First-principles data

compound	symmetry	case	functional	remark	result	experimental value
ScInN2	P4/mmm	-	GGA-PBEsol	-	lowest Γ-point phonon frequency excluding acoustic modes (imaginary reported as negative) 149.7 cm⁻¹	-
TiNbMo2	Fm-3m	-	r²SCAN	-	calculated band gap 0.00 eV	-
MoSiC2	P63mc	constrained to the ZrSiC2 lattice	r²SCAN	doubtful	density of states N(E) averaged over approximately EF ± 0.2 eV 0.380 states/eV per atom	-
AlB2-type TaB2	-	-	GGA-PBEsol	-	V/N 9.1 Å^3/atom	volume 8.90 Å³/atom (diffraction)